Computed values

Crystal; Symmetry; Functional; Volume [Å³ per atom]; experimental value
ordered In₀.₂Ga₀.₈P₀.₂Sb₀.₈; I4̄; HSE06; 28; -
NaKSe; R-3m; MACE-MPA-0 (machine-learned potential); 35; NaKSe (Pnma): volume 28.00 Å³/atom (diffraction)
NaBC; P63/mmc; LDA; 9; -
Ba₂PtZn; Amm2; r2SCAN; 33; -